Calculated properties

When trigonal TiMo₃S₄Te₄ (space group P3m1) (+0.5% uniaxial strain along [11-20]) is calculated with rVV10, the mean atomic volume is 22.7 Å3/atom.
We ran PBEsol on monoclinic RbVOBr₄ (space group C2) and found that its mean atomic volume is 28.4 Å3/atom.
When hexagonal molybdenum monophosphide (+1.6% uniaxial strain along [1-100]) is calculated with PET-MAD-S 1.6 (machine-learned potential), the mean atomic volume is 14.6 Å3/atom. As measured, unstrained MoP (P-6m2) has a volume of 14.35 Å³/atom (diffraction).
We ran r2SCAN+SOC on orthorhombic Zr₅In (space group Cmmm) and found that its mean atomic volume is 22.8 Å3/atom.